First-principles data

Ge2SSe (Pmc2_1), ultrathin sheet, 2 layers by LDA (remark: doubtful) → ionization energy 4.93 eV; vs experiment: Ge2SSe (alloy, Pnma): ionisation energy 5.6 eV (XPS)
theta-Al2O3 (C2/m), (100) surface, 17.4 Å film by LDA → ionization energy 7.04 eV
GeSiO4 (Pmn2_1), (100) slab, 7.0 Å film by PBEsol → ionization energy 6.94 eV
BaCaF4 (R-3m), (11-20) slab, 8.4 Å film by PW91 → ionization energy 6.06 eV
In5GaP6 (P31m), (10-10) slab, 12.5 Å film by HSE06@PBE → ionization energy 5.60 eV
CdMnCl4 (C2/m), ultrathin sheet, 2 layers by LDA → ionization energy 6.44 eV
GaAlSb2 (P3m1), (11-20) surface, 8.8 Å film by PBE0@PBE → ionization energy 5.53 eV
SnBiSbTe4 (R3m), ultrathin sheet, 1 layer by PBE0 (remark: doubtful) → ionization energy 5.55 eV
zinc-blende TiC (F-43m), (110) surface, 11.6 Å film by PBE → ionization energy 3.09 eV
AlAs, (110) thin film, about 10 Å thick by BLYP+D3(BJ) → ionization energy 5.01 eV
Hg3O2Cl2 (P2_1/c), (001) slab, 9.6 Å film by PBE (remark: doubtful: the cells may differ in a second way, such as a distortion that only some of them made, so their differences needn't come from the stated change) → ionization energy 6.96 eV
InAlAsSb (R3m), (11-20) surface, 6.5 Å film by PBEsol → ionization energy 4.95 eV
MgZnO2 (R3m), (11-20) slab, 4.8 Å film by r²SCAN+rVV10 → ionization energy 5.62 eV
Si-XII, (11-20) slab, 16.5 Å film, hydrogen-capped by LDA → ionization energy 4.51 eV
Cs2Se3 (Cmc2_1), (100) slab, 8.1 Å film by PBE → ionization energy 4.36 eV
AgNO2 (Imm2), ultrathin sheet, 1 layer by optB88-vdW → ionization energy 6.53 eV
InAs, (110) film, about 13 Å thick, with Sb for the outermost As by LDA → ionization energy 4.67 eV
PbSnNF (Pmm2), ultrathin sheet, 1 layer by rev-vdW-DF2 (remark: doubtful) → ionization energy 5.08 eV
SnSi3 (P-3m1), (10-10) surface, 7.0 Å film, hydrogen-capped by PBE → ionization energy 4.40 eV
Mg2Br3Cl, ultrathin sheet by HSE06@PBE → ionization energy 7.53 eV
BiSbSe2Te (R3m), sheet, 2 layers by r²SCAN+D3(BJ) → ionization energy 5.59 eV
CdSbSe3, ultrathin sheet by PBE → ionization energy 5.67 eV
KNa2Cl3 (Immm), (010) surface, 14.8 Å film by HSE06 → ionization energy 7.42 eV
CdZnCl4 (C2/m), sheet, 2 layers by revPBE+D3(BJ) → ionization energy 7.74 eV